Q: What does HSE06 give for orthorhombic BeB₂C₂ in Pbcn?
A: The theoretical minimum direct band gap is 2.17 eV.

In the lab, In6S7 (P21/m) shows a band gap of 0.64 eV (single crystal, electrical conductivity and Hall coefficient against temperature).
Task: estimate the HSE06 result for In6S7 in Pmmn.
Answer: theoretical minimum direct band gap 2.14 eV

Q: What does HSE06 give for double perovskite La₂MgGeO₆?
A: The theoretical minimum direct band gap is 6.11 eV.

Q: What does HSE06 give for monoclinic Ag₂HgSiSe₃S in Cm?
A: The theoretical minimum direct band gap is 1.28 eV and the theoretical Eg^SOC is 1.20 eV.

Q: What does HSE06 give for tetragonal HgZnSe₂ in I-42d?
A: The theoretical minimum direct band gap is 0.94 eV and the mass density is 6.75 g cm⁻³.

Task: estimate the HSE06 result for triclinic Y₆BeI₁₂ in P-1.
Answer: theoretical minimum direct band gap 0.68 eV

Task: estimate the HSE06 result for monoclinic Ba₄PdAs₂ in Cc.
Answer: theoretical minimum direct band gap 1.46 eV

Task: estimate the HSE06 result for tetragonal TlBaGaTe₅ in I4/mcm.
Answer: theoretical minimum direct band gap 0.24 eV and theoretical Eg^SOC 0.00 eV

Task: estimate the HSE06 result for Ag2ZnSiSe4 in I-4.
Answer: theoretical minimum direct band gap 1.98 eV

Q: What does HSE06 give for tetragonal ZnInGaGeAs₄ in I-4?
A: The theoretical minimum direct band gap is 0.86 eV, the mass density is 5.35 g cm⁻³ and the ΔE vs. competing phases is 13 meV/atom.

Task: estimate the HSE06 result for triclinic PdTe₂Cl₆ in P-1.
Answer: theoretical minimum direct band gap 2.66 eV and theoretical Eg^SOC 2.03 eV

Q: What does HSE06 give for orthorhombic RuIr₂ZnGa₂Ge₂ in Pnn2?
A: The theoretical minimum direct band gap is 0.32 eV.

When WMoSe2S2 (alloy, P63/mmc) is measured, the optical gap is 1.74 eV (nanostructure, UV-Vis absorbance).
Task: estimate the HSE06 result for hexagonal WMoSe₂S₂ in P-6m2.
Answer: theoretical minimum direct band gap 0.93 eV

Task: estimate the HSE06 result for GaGeP in P3m1.
Answer: theoretical minimum direct band gap 1.00 eV

Task: estimate the r²SCANh result for triclinic MgGa(CN₂)₂F in P-1.
Answer: theoretical minimum direct band gap 4.22 eV, theoretical Eg^SOC 4.01 eV, mass density 3.07 g cm⁻³ and ΔE vs. competing phases 169 meV/atom

Task: estimate the HSE06 result for ZnInAlO4 in P2/m.
Answer: theoretical minimum direct band gap 3.94 eV

Task: estimate the HSE06 result for hexagonal KBeAs in P6₃/mmc.
Answer: theoretical minimum direct band gap 1.83 eV

Q: What does HSE06 give for trigonal Mg₂BeTa₆O₁₁ in P3m1?
A: The theoretical minimum direct band gap is 1.70 eV.

Task: estimate the HSE06+D3 result for hexagonal SrIn₂As₂ in P6₃/mmc.
Answer: theoretical minimum direct band gap 0.47 eV, mass density 5.74 g cm⁻³ and ΔE vs. competing phases -48 meV/atom

Task: estimate the HSE06 result for monoclinic Li₅SbO₅ in C2/m.
Answer: theoretical minimum direct band gap 5.01 eV

Task: estimate the r²SCAN result for tetragonal LiCaVO₄ in I-4.
Answer: theoretical minimum direct band gap 3.69 eV

Task: estimate the HSE06 result for monoclinic TaOBr₂ in C2/m.
Answer: theoretical minimum direct band gap 2.08 eV

As measured, ZnGeP2 (I-42d) has a smallest direct gap of 2.37 eV (chalcopyrite, 298 K), a band gap of 2.05 eV (experimental pseudodirect gap quoted from Landolt-Börnstein) and a density of 4.146 g/cm³ (single crystal).
Task: estimate the r²SCANh result for chalcopyrite-type ZnGeP₂.
Answer: theoretical minimum direct band gap 2.08 eV, theoretical Eg^SOC 1.91 eV, mass density 4.18 g cm⁻³ and ΔE vs. competing phases -43 meV/atom

Task: estimate the HSE06 result for LaCo3O6 in Cmcm.
Answer: theoretical minimum direct band gap 4.17 eV

Q: What does HSE06 give for orthorhombic InSbS in Pbam?
A: The theoretical minimum direct band gap is 1.41 eV.

Q: What does HSE06 give for orthorhombic Cs₂Se₂S in Pmc2₁?
A: The theoretical minimum direct band gap is 1.90 eV and the theoretical Eg^SOC is 1.85 eV.

Task: estimate the HSE06 result for Tl2Ta3NbO11 in C2/c.
Answer: theoretical minimum direct band gap 3.12 eV

Task: estimate the HSE06 result for tetragonal ZnAl₂S₄ in I-4.
Answer: theoretical minimum direct band gap 4.34 eV

Task: estimate the HSE06 result for NH4LiSeO4 in Pna21.
Answer: theoretical minimum direct band gap 6.14 eV

Q: What does HSE06 give for orthorhombic ZrSn₂O₆ in Pnnm?
A: The theoretical minimum direct band gap is 3.61 eV.

Q: What does HSE06 give for monoclinic NaCoGeO₄ in P2₁/m?
A: The theoretical minimum direct band gap is 4.49 eV.

In experiments on Zn2TaN3 (alloy, P63mc), the band gap is 2.4 eV (film, UV-Vis absorption).
Q: What does HSE06 give for orthorhombic Zn₂TaN₃ in Cmc2₁?
A: The theoretical minimum direct band gap is 3.67 eV, the theoretical Eg^SOC is 3.58 eV, the mass density is 7.71 g cm⁻³ and the ΔE vs. competing phases is -66 meV/atom.